Calculated properties

* 3R-tantalum disulfide (No. 160), relaxed from R3m polymorph 1: optB88-vdW (remark: doubtful: it includes the strain energy of another functional's geometry) energy relative to the trigonal prismatic (2H) structure 0.30 meV/atom
* C$_5$Ta$_4$ (No. 87): DFT-PBE computed band gap 0.00 eV
* BiLi$_2$NbO$_6$ (No. 146): WC mean electron effective mass 0.73 m_e
* CaO$_2$Zn (No. 115): PBE+D3(BJ) (remark: doubtful: it includes the strain energy of another functional's geometry) formation energy -2.12 eV/atom
* CNZr$_2$ (No. 47): DFT-PBE density of states within about 0.4 eV of the Fermi level 0.221 states/eV per atom
* zinc silicon nitride (No. 156): DFT-PBE computed band gap 0.61 eV
* KBiHf2O6 (Amm2), at 15 GPa: HSE06@PBE computed smallest direct gap 5.673 eV
* Mo$_2$Ta (No. 69), ε$_{biax}$ = +1.5% in the (001) plane, all other strains zero: MACE-MPA-0 (machine-learned potential) energy relative to the unstrained cell 14.18 meV/atom, mean in-plane stress, positive in tension 8.639 GPa
* HfSe$_8$Sn$_2$Zr (No. 5): DFT-PBE (remark: doubtful) hole mass (harmonic mean over directions) 0.661 m_e
* AlBN$_2$ (No. 160), biaxially strained by -0.5% in the (0001) plane: DFT-PBE computed smallest direct gap 3.949 eV
* Al4B3P7 (Cm), +1% biaxial strain in the (001) plane, other dimensions held: PBE+D3 (remark: doubtful) mean electron effective mass 0.33 m_e
* O$_9$Ru$_2$SnSr$_3$ (No. 65), biaxially strained by +0.75% in the (001) plane: MACE-MPA-0 (machine-learned potential) volume 13.2 Å³/atom
* germanium-III, uniaxially strained by -0.75% along [110]: DFT-PBE volume 21.5 Å³/atom; vs experiment: unstrained Ge (P43212): volume 20.45 Å³/atom (diffraction)
* nickel oxide (No. 216), using the ZnO cell parameters: DFT-PBEsol bulk modulus 100 GPa; vs experiment: unstrained NiO (NaCl type, Fm-3m): bulk modulus 196 GPa (mean cation polyhedral modulus, equals crystal's by symmetry)
* AlCuO$_{12}$Sb$_4$ (No. 10): DFT-PBE density 6.024 g/cm³, mean distance to the nearest neighbour 2.016 Å, lattice constant a 4.457 Å, lattice constant b 9.135 Å, lattice constant c 5.210 Å, β of the conventional cell 90.00 °
* AgAu$_3$Sn$_4$ (No. 146): DFT-PBE formation energy -0.10 eV/atom
* F$_2$H$_4$N$_2$Sn (No. 12), sheared by +1.5% between the [001] and [010] axes: rev-vdW-DF2 mean electron effective mass 0.41 m_e
* AlAs$_3$Ga$_2$ (No. 156), uniaxially strained by +1% along [11$\bar{2}$0]: MACE-MPA-0 (machine-learned potential) energy relative to the unstrained cell 0.672 meV/atom, uniaxial stress, positive in tension 0.909 GPa
* Nb$_4$S$_{15}$Ta$_2$ (No. 8): DFT-r2SCAN mean electron effective mass 0.64 m_e
* ordered TiSi$_{0.5}$Ge$_{0.5}$ (No. 47): WC density of states within about 0.2 eV of the Fermi level 0.578 states/eV per atom
* HfTaSi4 (Amm2): DFT-r2SCAN density of states within about 0.2 eV of the Fermi level 0.406 states/eV per atom
* tin ditelluride (No. 186): DFT (LDA) (remark: doubtful) density of states within about 0.2 eV of the Fermi level 0.501 states/eV per atom
* ordered GaP$_{0.8}$As$_{0.2}$ (No. 160): GFN1-xTB (tight binding) (remark: without LO-TO splitting) highest zone-center phonon frequency 341 cm-1
* La$_3$Ni$_2$ (No. 148): BLYP formation energy -0.22 eV/atom